1. PtCs₂I₆ (Fm-3m, #225): MS0 computed smallest valence-to-conduction band gap at the same k-point 1.173 eV; vs measured: optical gap 1.3 eV (powder, UV-vis-NIR with integrating sphere)
2. AuBa₂As (Fm-3m, #225): M06 computed smallest valence-to-conduction band gap at the same k-point 1.703 eV
3. Ta2O5 (Pmmn), -3% biaxial strain in the (001) plane, other dimensions held: DFT-HSE06 computed smallest valence-to-conduction band gap at the same k-point 4.758 eV; vs measured: unstrained Ta2O5 (Amm2): band gap 4.0 eV (powder, diffuse reflectance)
4. SnGe2Te6 (C2/c): OFR2 computed smallest valence-to-conduction band gap at the same k-point 0.828 eV